Calculated properties

| compound | symmetry | method | result | lab value |
|---|---|---|---|---|
| Na₃MoO₄Cl | P4/nmm | r²SCAN | average volume per atom 16 Å3/atom | volume 16.66 Å³/atom (296 K, diffraction) |
| Mn₃Ta₂O₈ | I4₁/a | vdW-DF2 | m_spin(Mn) 4.12 μB | - |
| AlB2-type ZrB₂ | - | SCAN | elastic constant C33 436 GPa; elastic constant C44 257 GPa; elastic constant C66 262 GPa | C33 436.1 GPa (single crystal, 300 K), C44 247.5 GPa (single crystal, 300 K), C66 255.4 GPa (single crystal, 300 K, rectangular parallelepiped resonance) |
| Fe₂P | P-62m | PBE+D3 | average volume per atom 11 Å3/atom | volume 11.46 Å³/atom (diffraction) |
| PbBrF | P4/nmm | r²SCAN+rVV10 | formation energy from the elements -1.9 eV per atom | - |
| Co3S4 | Fd-3m | r²SCAN+D3 | lattice parameter a 9.391 Å | a = 9.4 Å (spinel) |
| beta-UO3 | P21 | vdW-DF-cx | average volume per atom 15 Å3/atom | UO3 (Pm-3m): volume 17.82 Å³/atom (diffraction) |
| SrMgF₄ | P2₁ | r²SCAN | computed minimum direct band gap 7.72 eV | - |
| K₃GdF₆ | P2₁/c | rVV10 | average volume per atom 19 Å3/atom | - |
| sylvite (KCl) | - | vdW-DF-cx | elastic constant C33 42.2 GPa; elastic constant C44 6.0 GPa; elastic constant C66 6.0 GPa | C44 6.2 GPa (rock-salt, single crystal, 293 K) |
| CeMoO₄Cl | Pc | PBE0 | computed minimum direct band gap 3.76 eV | - |
| Th3P4-type La₃Se₄ | - | r²SCAN+D4 | compressional wave velocity v_p 4.02 km/s; speed of sound (shear) 1.99 km/s; T_Debye 223 K | Debye temperature 201 K (calorimetric, low-temperature heat capacity) |
| β-NaFeO2-type LiInS₂ | - | GGA-PBE | formation energy from the elements -1.0 eV per atom | - |
| beta-RuP4 | P-1 | r²SCAN-L | lattice parameter a 4.752 Å; b-axis lattice constant 7.191 Å; c lattice constant 7.573 Å; unit-cell parameter α 111.05 deg; β angle 90.38 deg; unit-cell parameter γ 100.52 deg | a = 4.713 Å (diffraction, on the paper's own axes) |
| EuGa2Se4 | Fddd | PBE+D3 | computed band gap 0.1 eV | - |
| α-NiS | P63/mmc | r²SCAN, at 300 K with vibrations | average volume per atom 14 Å3/atom | volume 13.71 Å³/atom (300 K, diffraction) |